Calculated properties

At the DFT (r2SCAN) level, tetragonal Ni-Au compound NiAu3 in P4/nmm, No. 129 shows a bulk modulus K of 161 GPa.

At the r2SCAN+rVV10 level, monoclinic Zr2SnO6 (zirconium tin oxide) in P21/c, No. 14 shows a density ρ of 6.24 g/cc, a decomposition energy ΔEd (compound minus competing phases) of 57 meV/atom and a cohesion energy of 6.74 eV per atom.

According to r2SCAN+rVV10, hexagonal NbNi2As3 (niobium nickel arsenide) in P63/mmc, No. 194 has a volume per atom of 15.1 Å³/atom.

According to r2SCAN+rVV10, triclinic Re3HSe4 in P-1, No. 2 has a density ρ of 8.99 g/cc, a decomposition energy ΔEd (compound minus competing phases) of -12 meV/atom and a cohesion energy of 5.00 eV per atom.

According to r2SCAN+rVV10, orthorhombic ReBrCl3 in Pbca, No. 61 has a volume per atom of 25.6 Å³/atom.

According to DFT (r2SCAN), orthorhombic SrCaMoO5 (strontium calcium molybdenum oxide) in P212121, No. 19 has a total magnetic moment per atom of 0.00 μB/atom.

At the r2SCAN+rVV10 level, tetragonal InHfPo in P4/nmm, No. 129 shows an E_form of -0.21 eV per atom.

According to DFT (PBEsol), the (010) surface of Cu3Sn in Pmma has a vacuum work function of 4.31 eV.

At the r2SCAN+rVV10 level, tetragonal Co3Ce2P2N2 in P4/nmm, No. 129 shows a volume per atom of 13.3 Å³/atom.

According to DFT (r2SCAN), triclinic Bi5Mn7O18 (bismuth manganese oxide) in P-1, No. 2 has a volume per atom of 12.8 Å³/atom.

At the DFT (r2SCAN) level, rhombohedral Mo2SiO5 in R-3, No. 148 shows a highest magnetic moment on any atom of 0.63 Bohr magnetons, a magnetisation μ0M of 0.00 T, a spin polarization ratio at the Fermi energy (absolute value) of 0.00 % and an energy of the lowest non-ferromagnetic order relative to the ferromagnetic state of -5 meV per magnetic atom.

At the DFT (r2SCAN) level, monoclinic Ba3MoS6 (barium molybdenum sulfide) in P21/c, No. 14 shows a volume per atom of 29.2 Å³/atom.

According to hybrid DFT (HSE06), ZrTa2O6 in Pbcn has a computed min. direct gap of 1.22 eV, a density ρ of 8.48 g/cc and a decomposition energy ΔEd (compound minus competing phases) of 63 meV/atom.

At the r2SCAN+rVV10 level, monoclinic Nb2S5 (niobium sulfide) in P21/m, No. 11 shows an E_form of -0.98 eV per atom.

According to DFT (r2SCAN), orthorhombic YWB4 (yttrium tungsten boride) in Cmmm, No. 65 has a density ρ of 8.24 g/cc, a decomposition energy ΔEd (compound minus competing phases) of 7 meV/atom, a cohesion energy of 6.77 eV per atom and a DOS at the Fermi level of 0.05 per eV per atom.

At the r2SCAN+rVV10 level, monoclinic BiRuTaO7 (bismuth ruthenium tantalum oxide) in C2, No. 5 shows a volume per atom of 13.8 Å³/atom.

At the r2SCAN+U level, Na4Fe3AlO8 in P1 shows an E_form of -2.06 eV per atom.

At the hybrid DFT (HSE06) level, monoclinic Sr2V3O9 (strontium vanadium oxide) in Cc, No. 9 shows a computed min. direct gap of 3.24 eV, a density ρ of 4.21 g/cc and a decomposition energy ΔEd (compound minus competing phases) of -2 meV/atom.

At the DFT (r2SCAN) level, monoclinic Ni3PtSi4 (nickel platinum silicide) in P21/m, No. 11 shows a volume per atom of 12.7 Å³/atom.

At the DFT (r2SCAN) level, monoclinic ZrRu2O5 (zirconium ruthenium oxide) in C2/m, No. 12 shows a volume per atom of 11.5 Å³/atom.

When B (Pnnm) is measured, the bulk modulus is 227 GPa (gamma-B, orthorhombic, single crystal, single-crystal XRD under pressure). According to DFT (r2SCAN), gamma-B has a bulk modulus K of 227 GPa.

At the r2SCAN+U level, Sr2VO4 in I4/mmm shows a bulk modulus K of 135 GPa.

At the DFT (r2SCAN) level, tetragonal Ge2IrO6 in P42/mnm, No. 136 shows a shear elastic modulus of 118 GPa and a tensile modulus of 307 GPa.

According to DFT (r2SCAN), orthorhombic Cs2KCr3H12 (cesium potassium chromium hydride) in Pmna, No. 53 has an E(lowest collinear) − E(spin spiral) of 0.0 meV per magnetic atom, a magnitude of the spin-spiral wave vector q of 0 ° per nm and an angular deviation δθ from collinearity for the nearest twisted spin pair in the magnetic spiral of 0.00 deg.

According to DFT (r2SCAN), rhombohedral Ta-W-Fe compound Ta9W3Fe14 in R3m, No. 160 has a total magnetic moment per atom of 0.01 μB/atom.

According to r2SCAN+rVV10, triclinic BaWC2 (barium tungsten carbide) in P1, No. 1 (remark: the magnetic order is undecided) has a total magnetic moment per atom of 0.01 μB/atom.

At the hybrid DFT (HSE06) level, triclinic Zr5Y2O10N2 in P-1, No. 2 shows a computed min. direct gap of 4.40 eV and a computed SOC-corrected band gap of 4.26 eV.

According to DFT (r2SCAN), tetragonal Mg-Mo-Co compound MgMoCo in P4mm, No. 99 (remark: the magnetic order is undecided) has a highest magnetic moment on any atom of 2.06 Bohr magnetons, a magnetisation μ0M of 0.34 T, a spin polarization ratio at the Fermi energy (absolute value) of 28 % and an energy of the lowest non-ferromagnetic order relative to the ferromagnetic state of -3 meV per magnetic atom.

According to r2SCAN+U, orthorhombic Ni3ZrO5 (nickel zirconium oxide) in Cmcm, No. 63 has a density ρ of 6.50 g/cc and a decomposition energy ΔEd (compound minus competing phases) of 75 meV/atom.

At the DFT (r2SCAN) level, orthorhombic SrTiInSi2 (strontium titanium indium silicide) in Pnma, No. 62 shows a computed band gap of 0.00 eV.

According to diffusion Monte Carlo on cohesion (with LDA's fixed nodes, against r2SCAN+rVV10), trigonal BaMg2Sb2 (barium magnesium antimonide) in P-3m1, No. 164 has a DMC correction to the cohesive energy of -0.29 eV per atom.

According to r2SCAN+rVV10, ZnGaSnSb3 in C2221 has an E_form of -0.12 eV per atom.